Simulation summary

## BaBi2Nb2O9 (Cmc2_1)
r2SCAN results
max. phonon frequency: 879 1/cm
average phonon frequency: 312 1/cm
TD derived from the average phonon frequency: 598 K
largest phonon band gap: 0 1/cm
vibrational energy at 0 K: 58.0 meV atom⁻¹
cv at 298 K: 0.318 J/g·K

## Li2CdZrF8 (I-4)
r2SCAN results
max. phonon frequency: 607 1/cm
maximum ωLO(Γ): 607 1/cm
average phonon frequency: 297 1/cm
TD derived from the average phonon frequency: 569 K
largest phonon band gap: 9 1/cm
vibrational energy at 0 K: 55.2 meV atom⁻¹

## Sr2MnWO6 (P2_1/c)
r2SCAN+U results
max. phonon frequency: 814 1/cm
average phonon frequency: 308 1/cm
TD derived from the average phonon frequency: 592 K
largest phonon band gap: 95 1/cm
vibrational energy at 0 K: 57.4 meV atom⁻¹
cv at 298 K: 0.395 J/g·K

## Zr5Sn3Se (P6_3/mcm)
r2SCAN results
max. phonon frequency: 278 1/cm
average phonon frequency: 151 1/cm
TD derived from the average phonon frequency: 290 K
largest phonon band gap: 0 1/cm
vibrational energy at 0 K: 28.1 meV atom⁻¹
cv at 298 K: 0.240 J/g·K

## BiCrTiO6 (P4_2nm)
r2SCAN+U results
max. phonon frequency: 743 1/cm
average phonon frequency: 373 1/cm
TD derived from the average phonon frequency: 715 K
largest phonon band gap: 30 1/cm
vibrational energy at 0 K: 69.3 meV atom⁻¹
cv at 298 K: 0.417 J/g·K

## wurtzite ZnO (P6_3mc)
r2SCAN results
max. phonon frequency: 567 1/cm
maximum ωLO(Γ): 567 1/cm
average phonon frequency: 318 1/cm
TD derived from the average phonon frequency: 610 K
largest phonon band gap: 107 1/cm
vibrational energy at 0 K: 59.2 meV atom⁻¹
experimental value: zone-centre LO phonon = 575 cm⁻¹ (A1, approximate, 0.2-0.8 at.% Mn-implanted, annealed at 700 °C, Raman scattering), Debye temperature = 416 K (wurtzite, extrapolated to 0 K)

## NiSi (Pmmn)
r2SCAN results
max. phonon frequency: 441 1/cm
average phonon frequency: 253 1/cm
TD derived from the average phonon frequency: 486 K
largest phonon band gap: 26 1/cm
vibrational energy at 0 K: 47.1 meV atom⁻¹
cv at 298 K: 0.503 J/g·K
experimental value: NiSi (Pnma): Debye temperature = 497 K (single crystal, calorimetric, T^3 term of the low-temperature specific heat)

## Al2(SeO4)3 (R-3)
r2SCAN results
max. phonon frequency: 1046 1/cm
maximum ωLO(Γ): 1046 1/cm
average phonon frequency: 450 1/cm
TD derived from the average phonon frequency: 864 K
largest phonon band gap: 295 1/cm
vibrational energy at 0 K: 83.7 meV atom⁻¹

## C49 HfSi2
r2SCAN results
max. phonon frequency: 460 1/cm
average phonon frequency: 246 1/cm
TD derived from the average phonon frequency: 473 K
largest phonon band gap: 26 1/cm
vibrational energy at 0 K: 45.8 meV atom⁻¹
cv at 298 K: 0.280 J/g·K

## Ni2F5 (C2/m)
r2SCAN+U results
remark: has imaginary modes; may be too low, without LO-TO splitting
max. phonon frequency: 777 1/cm

## AlB2 (P6/mmm)
r2SCAN results
max. phonon frequency: 1017 1/cm
average phonon frequency: 508 1/cm
TD derived from the average phonon frequency: 975 K
largest phonon band gap: 0 1/cm
vibrational energy at 0 K: 94.5 meV atom⁻¹
cv at 298 K: 0.970 J/g·K

## PdS2O7 (P2_1/c)
r2SCAN results
max. phonon frequency: 1321 1/cm
maximum ωLO(Γ): 1321 1/cm
average phonon frequency: 506 1/cm
TD derived from the average phonon frequency: 971 K
largest phonon band gap: 218 1/cm
vibrational energy at 0 K: 94.2 meV atom⁻¹